DFT results

PBEsol gives V_Ti⁰ (13-fold site) in Ti6CoGa2 (P-62m) (27 atoms/cell) a mean density of states in a window of roughly ±0.4 eV centred on EF of 1.116 states/eV per atom.

r2SCAN gives LaTiGe3 (P63/mmc) a mean density of states in a window of roughly ±0.4 eV centred on EF of 0.290 states/eV per atom.

PBEsol predicts that S_P in rock-salt YP (1 of 16 replaced) has a mean density of states in a window of roughly ±0.4 eV centred on EF of 0.130 states/eV per atom.

r2SCAN predicts that Y4AlSe2 (P21/m) has a mean density of states in a window of roughly ±0.4 eV centred on EF of 0.644 states/eV per atom.

PBEsol gives BaIrNiZn (R3m) a mean density of states in a window of roughly ±0.4 eV centred on EF of 0.675 states/eV per atom.

SOGGA predicts that Ag_Au (14-fold site) in Mg4Au3As (R-3m) (1 of 12 replaced) has a mean density of states in a window of roughly ±0.4 eV centred on EF of 0.281 states/eV per atom.

rev-vdW-DF2 gives Sb_P in SrAuP (Immm) (1 of 8 replaced) (remark: doubtful) a mean density of states in a window of roughly ±0.4 eV centred on EF of 0.126 states/eV per atom.

MGGAC predicts that TaV3Te8 (P-6m2) has a mean density of states in a window of roughly ±0.4 eV centred on EF of 0.438 states/eV per atom, a spin polarization near EF of 40.70 % and a largest local magnetic moment (spin contribution) of 1.469 μB.

PBEsol gives triclinic CuWO4 (P-1) (remark: not the ground state) a mean density of states in a window of roughly ±0.4 eV centred on EF of 0.209 states/eV per atom, a spin polarization near EF of -23.79 % and a largest local magnetic moment (spin contribution) of 0.607 μB. Experimentally, it has an ordered moment of 0.67 μB (triclinic cuproscheelite, for Cu).

HSE03 gives MgLu2B6 (P6/mmm) a mean density of states in a window of roughly ±0.4 eV centred on EF of 0.191 states/eV per atom.

HSE03 predicts that SrMgRh2Ge2 (P4mm) has a mean density of states in a window of roughly ±0.4 eV centred on EF of 0.326 states/eV per atom.

HSE06 predicts that Nb_Mo⁰ in TiNbMo2N4 (P-6m2) (32 atoms/cell) has a mean density of states in a window of roughly ±0.4 eV centred on EF of 0.287 states/eV per atom.

LDA predicts that CaNi3Si2 (P6/mmm) has a mean density of states in a window of roughly ±0.4 eV centred on EF of 0.559 states/eV per atom.

TM gives Sn_i⁰ in Hf2Sn2S5Te3 (Cm) (36 atoms/cell) a mean density of states in a window of roughly ±0.4 eV centred on EF of 0.215 states/eV per atom.

SOGGA gives Li substituting for Au (next to 10 Au and 2 Sn) in Au5Sn (R32) (1 in 20) a mean density of states in a window of roughly ±0.4 eV centred on EF of 0.289 states/eV per atom.

r2SCAN+D3(BJ) predicts that ZrMo2N3 (P63/mcm) has a mean density of states in a window of roughly ±0.4 eV centred on EF of 0.447 states/eV per atom.

revTPSS gives Sb_Si (next to 1 Mo, 5 Si and 4 W) in TaW2Mo2Si10 (I4/mmm) (10% Sb doping) a mean density of states in a window of roughly ±0.4 eV centred on EF of 0.258 states/eV per atom.

HSE06 gives Pt_Co in Zr2Co3Al (P63/mmc) (5.56% Pt doping) (remark: doubtful: the average over energy may be far from the value at the Fermi level itself, and can even change the other way) a mean density of states in a window of roughly ±0.4 eV centred on EF of 0.514 states/eV per atom.

optB88-vdW predicts that V_Au⁰ (next to 3 In and 6 Sc) in ScAuIn (P-62m) (27 atoms/cell) has a mean density of states in a window of roughly ±0.4 eV centred on EF of 0.503 states/eV per atom.

HSE06 gives La_Y (next to 3 P and 3 Te) in Y8P3Te4Se (R-3m) (1 of 16 replaced) a mean density of states in a window of roughly ±0.4 eV centred on EF of 0.313 states/eV per atom.

PBEsol gives Mn substituting for Mo in ZrMoZn4 (F-43m) (1 in 4) a mean density of states in a window of roughly ±0.4 eV centred on EF of 0.584 states/eV per atom, a spin polarization near EF of -13.83 % and a largest local magnetic moment (spin contribution) of 3.107 μB.

HSEsol gives V_Sb⁰ in Sr2PtNSb (P4/mmm) (30 atoms/cell) a mean density of states in a window of roughly ±0.4 eV centred on EF of 0.208 states/eV per atom.

WC gives Pt_Au (site 1 of 3) in Sr2Au4InSi3 (P-4m2) (25% Pt doping) a mean density of states in a window of roughly ±0.4 eV centred on EF of 0.425 states/eV per atom.

r2SCAN+SOC predicts that La5Cu4P4O4Cl2 (I4/mmm) has a mean density of states in a window of roughly ±0.4 eV centred on EF of 0.169 states/eV per atom.